Computed values

## HfSnS2Se2, sheet, -3% uniaxial strain in its plane, at right angles to a shortest lattice vector
GGA-PBE results
lattice constant a: 3.762 Å
lattice constant b: 6.409 Å
mean distance to the nearest neighbour: 2.590 Å
height between the outermost atoms: 3.139 Å
shortest distance from S to its first shell of neighbours: 2.507 Å
longest distance from S to its first shell of neighbours: 2.707 Å

## Mg2CdZnO4 (space group Cm)
PET-OMat-S (machine-learned potential) results
volume: 13.4 Å³ per atom

## Sc4CdPb (space group P-6m2), +2% uniaxial strain along [1-100]
PET-MAD-S 1.6 (machine-learned potential) results
volume: 23.3 Å³ per atom

## rhombohedral Ge4 N8 Si1 Sn1 (space group R3m, No. 160)
GGA-PBEsol results
remark: without LO-TO splitting
highest zone-center phonon: 902 cm⁻¹

## hexagonal Ru1 Si1 Zr1 (space group P6̄2m, No. 189), at 12 GPa
MACE-MPA-0 (machine-learned potential) results
volume: 15.4 Å³ per atom
experiment: Ru1 Si1 Zr1 (P-62m) at ambient pressure: volume 15.78 Å³/atom (diffraction)

## cubic N8 Si5 Ti1 (space group F4̄3m, No. 216)
GFN1-xTB (tight binding) results
remark: doubtful
electron effective mass: 4.83 electron masses

## trigonal Cd6 S2 Se1 Te3 (space group P31m, No. 157)
PBE+D3(BJ) results
formation energy: -0.54 eV per atom

## monoclinic C5 Ta3 Ti2 (space group C2/m, No. 12)
revTPSS results
density of states within about 0.2 eV of the Fermi level: 0.300 states/eV per atom